Calculated properties

Within r²SCANh, half-Heusler PtYSb is found to have a mean atomic volume of 23.6 Å³/atom. When it is measured, the volume is 23.05 Å³/atom (diffraction).
Al₃InSr₂ [Cm, monoclinic] was studied in r²SCAN, where its mean atomic volume equals 26.2 Å³/atom.
Mo₂F [Pbcn, orthorhombic] was studied in r²SCAN, where its mean atomic volume equals 14.1 Å³/atom.
BiK₃Te₃ [P2₁3, cubic] was studied in r²SCAN+rVV10, where its mean atomic volume equals 38.9 Å³/atom. When BiK3Te3 (P213) is measured, the volume is 39.82 Å³/atom (diffraction).
InKTe₂ [I4/mcm, tetragonal] was studied in HSE06+D3, where its mean atomic volume equals 31.7 Å³/atom. Measurements on it find a volume of 33.78 Å³/atom (296 K, diffraction).
PbTiB₂O₆ [R3̄, rhombohedral] was studied in HSE, where its mean atomic volume equals 11.4 Å³/atom.
KC₃O₄N₃ [P2₁/m, monoclinic] was studied in r²SCAN, where its mean atomic volume equals 15.2 Å³/atom.
Within r²SCAN+rVV10, C6O3N6 [P21/c] is found to have a mean atomic volume of 12.3 Å³/atom. Measurements on C6O3N6 (P21/c) find a volume of 13.90 Å³/atom (293 K, diffraction).
Within HSE, cubic perovskite NbBaO₃ is found to have a mean atomic volume of 13.6 Å³/atom. In the lab, it shows a volume of 13.18 Å³/atom (diffraction).
Within HSE, In₂CuPS₂ [I4̄m2, tetragonal] is found to have a mean atomic volume of 22.9 Å³/atom.
Within r²SCAN, GaTa₂ [P4₂/mnm, tetragonal] is found to have a mean atomic volume of 16.7 Å³/atom.
Within r²SCAN, NbO₅As [P4/n, tetragonal] is found to have a mean atomic volume of 12.6 Å³/atom.